Simulation summary

## Y6C3Se2S (C2/m), at 1.5 GPa
r²SCAN results
remark: doubtful: the gap is so narrow that the bands may be crossed or inverted
computed minimum direct band gap: 0.415 eV

## PtTi2S3Se3 (P3m1), in the unit cell of Sn2PtS3Se3
TASK results
computed minimum direct band gap: 0.438 eV

## CuSrH3 (Cmc21)
WC results
computed minimum direct band gap: 0.968 eV

## LiInTe2 (lithium indium telluride) (P-3m1), uniaxially strained by +1.5% along [11-20]
GW (G₀W₀@HSE06) results
computed minimum direct band gap: 1.717 eV
lab value: unstrained LiInTe2 (tetragonal, I-42d): band gap = 1.5 eV (direct)

## HfLaN2I (P21/m), 2 GPa
mTASK results
computed minimum direct band gap: 3.168 eV

## NbTaSnO6 (Cm), -0.5% (001) biaxial strain
LDA results
computed minimum direct band gap: 2.732 eV

## AlGa5P3N3 (P3m1)
HISS results
computed minimum direct band gap: 0.152 eV

## GeSiC2 (P-4m2)
RS-DDH results
computed minimum direct band gap: 2.680 eV

## ZnCdTl2F6 (P4/mmm), +2.4% (001) biaxial strain
r²SCAN results
computed minimum direct band gap: 4.266 eV

## GaIn3Ca2Te8 (Pm), +1.2% (010) biaxial strain
HSE results
computed minimum direct band gap: 1.753 eV
elastic strain energy: 1.835 meV per atom
average in-plane stress (σ_xx + σ_yy)/2 (tensile > 0): 0.712 GPa

## In5P4As (R3m)
GGA-PBEsol results
computed minimum direct band gap: 0.249 eV

## PbCdCu2S4 (I-42m), in the unit cell of Cu2CdGeS4
HSE results
computed minimum direct band gap: 0.397 eV

## KRbSb2S4 (C2), -0.8% (001) biaxial strain
DD-RSH-CAM results
computed minimum direct band gap: 3.024 eV

## cassiterite (tin dioxide)
LDA results
computed minimum direct band gap: 1.304 eV
lab value: band gap = 3.6 eV (300 K, optical)

## CaSiO3 (Cmcm)
HSE results
computed minimum direct band gap: 5.689 eV

## Zn3Mg3S2Te3Se (Cm), uniaxially strained by +1% along [010]
N12-SX results
computed minimum direct band gap: 2.631 eV